Computed values

formula & symmetry & case & measured & functional & remark & result \\
\hline
Na$_{3}$BS$_{3}$ & P$\bar{1}$ & - & - & PBE & - & theoretical least direct gap 2.81 eV \\
BeCN2 & Cmc21 & - & - & r²SCAN & - & formation energy -0.53 eV per atom \\
MAB phase Mo$_{2}$AlB$_{2}$ & Cmmm & - & - & r²SCAN & - & density 7.23 g/cm³; energy above competing phases 21 meV/atom; cohesive energy 5.93 eV/atom; states at Fermi level 0.37 per eV per atom \\
cubic YOF & F$\bar{4}$3m & - & YOF (rhombohedral, R-3m): density 5.23 g/cm³ (powder, X-ray density, X-ray diffraction) & r²SCAN & - & density 5.28 g/cm³; energy above competing phases 47 meV/atom; cohesive energy 6.78 eV/atom \\
Na$_{2}$WO$_{4}$ & C2/c & - & Na2WO4 (Fd-3m): volume 13.59 Å³/atom (298 K, diffraction) & PBE & - & volume 13.1 Å³ per atom \\
rutile MnF2 & P42/mnm & - & - & PBE, unrelaxed & - & mean altermagnetic splitting in PBE 0.049 eV; largest altermagnetic splitting in PBE 0.20 eV; largest site moment in PBE 4.15 μB \\
MnBO$_{3}$ & C2/c & - & - & r²SCAN & - & volume 9.0 Å³ per atom \\
ScTiO$_{3}$ & Cc & - & - & r²SCAN+U & - & net magnetic moment 0.00 μB per atom \\
Rb$_{2}$Pt$_{3}$Se$_{4}$ & Fmmm & - & - & DD-r²SCANH with spin-orbit coupling & - & theoretical band gap 2.05 eV \\
AgAlSi$_{2}$As$_{4}$ & I$\bar{4}$ & - & - & HSE06 & - & theoretical band gap 1.49 eV \\
LiZn$_{2}$InSe$_{4}$ & P$\bar{4}$2m & - & - & derived from G0W0 with the Wannier-Mott model (from r²SCAN) & - & theoretical mismatch between the optical gap and 2.5 eV 0.05 eV \\
HT-TiPtGe & Pnma & - & - & r²SCAN & - & density 11.22 g/cm³; energy above competing phases 131 meV/atom; cohesive energy 5.59 eV/atom; states at Fermi level 0.12 per eV per atom \\
CsCaSb & P4/nmm & - & - & PBE & - & net magnetic moment 0.00 μB per atom \\
AgAlSi$_{2}$S$_{6}$ & P$\bar{4}$n2 & - & - & PBE & - & theoretical band gap 2.56 eV \\
Li$_{2}$Y$_{3}$CuSn$_{3}$ & Amm2 & - & - & r²SCAN & - & density 5.63 g/cm³; cohesive energy 3.95 eV/atom; states at Fermi level 0.111 per eV per atom \\
Fe(OH)$_{3}$ & Pm & - & Fe(OH)3 (phase not stated): formation enthalpy -823 kJ/mol, or -1.219 eV/atom (298.15 K) & r²SCAN+rVV10 & - & formation energy -1.23 eV per atom \\
NaRuO$_{2}$ & C2/m & - & - & r²SCAN & - & density 6.02 g/cm³; energy above competing phases 62 meV/atom; cohesive energy 4.57 eV/atom \\
Ti3Fe9Si4 & Pm-3m & double counting: fixed, kelvin: 600 & - & PBEsol+DMFT at 600 K with a fixed double counting & - & magnetic ions' share of the states at the poorer edge of the gap by DMFT, taken as 0 if there is no gap or a wide band sets it 0.0 % \\
Th$_{3}$Ni$_{2}$PtP$_{4}$ & I$\bar{4}$2d & - & - & HSE06 & - & theoretical least direct gap 1.52 eV \\
EuNiGa$_{4}$ & Cmcm & - & - & r²SCAN & - & largest atomic moment 6.68 μB; magnetisation 0.00 T; size of the spin polarisation at Fermi level 0.0 %; lead of parallel spins over the best other order -12 meV per magnetic atom \\
NaGdSiS4 & P21/c & - & - & r²SCAN & the magnetic order is undecided & largest atomic moment 6.97 μB; magnetisation 0.00 T; lead of parallel spins over the best other order 0.0 meV per magnetic atom \\
KBiF4 & I4_1/amd, no. 141 & - & - & r²SCAN & - & volume 16.2 Å³ per atom \\
KAlS$_{2}$ & I$\bar{4}$2d & - & - & HSE06 & - & theoretical band gap 4.84 eV \\
Li$_{3}$Cu$_{2}$Ga$_{5}$Se$_{10}$ & C222 & - & - & HSE06 & - & theoretical band gap 2.18 eV \\